## tetragonal SrBaGe₂O₆ (P4/mmm), neutral antisite germanium on the strontium sublattice (Ge_{Sr}), vs. pure elements, 40 atoms/cell
PET-MAD-S 1.6 (machine-learned potential) results
formation enthalpy: 6.13 eV

## HfSSe, I substituting for Se (site 1 of 3) in a sheet, 1 in 9
r²SCAN results
remark: doubtful
vacuum work function: 4.94 eV

## Rb2SbCl6 (Fm-3m), (111) surface, 11.7 Å film
GGA-PBEsol results
D(E) averaged from about 0.2 eV below to about 0.2 eV above EF: 0.360 states/eV per atom

## trigonal scandium copper sulfide ScCuS₂ (P3m1)
GGA-PBE results
calculated largest energy gap near the Fermi level: 0.877 eV
calculated ε(lowest unoccupied) − ε(highest occupied): 0.877 eV
lab value: band gap 1.8 eV (optical absorption)

## zinc-blende gallium(III) antimonide, tin dopant on an antimony site (Sn_{Sb}), 1 out of 16
PW91 results
calculated ε(lowest unoccupied) − ε(highest occupied): 0.000 eV

## TiHfSiGeTe₈, two-dimensional (2D) nanosheet
r²SCAN results
ΔEf: -0.44 eV per atom

## triclinic AlGaIn₂SeS₅ (P1)
PET-OMat-S (machine-learned potential) results
bulk modulus: 74 GPa

## trigonal ZrHf₂S₅Te (P3m1), neutral tellurium vacancy (V_{Te}), vs. pure elements, 36 atoms/cell
PET-OMat-S (machine-learned potential) results
remark: doubtful: it includes the strain energy of another functional's geometry
formation enthalpy: 1.98 eV

## tetragonal barium iron arsenide (I4/mmm), (101) facet, 3.8 Å thick film
PW91 results
remark: doubtful
D(E) averaged from about 0.2 eV below to about 0.2 eV above EF: 1.027 states/eV per atom

## rhombohedral titanium niobium hydride TiNbH₄ (R3̄m)
PW91 results
D(E) averaged from about 0.4 eV below to about 0.4 eV above EF: 0.391 states/eV per atom

## alpha-anhydrous cadmium sulfate, (100) facet, 13.0 Å thick film
PBE+D3 results
ionization energy: 7.62 eV

## trigonal cadmium zinc sulfide CdZn₅S₆ (P3m1), neutral zinc vacancy (V_{Zn}) (site 1 of 5), vs. pure elements, 36 atoms/cell
PET-OMat-S+D3(BJ) (machine-learned potential) results
formation enthalpy: 3.94 eV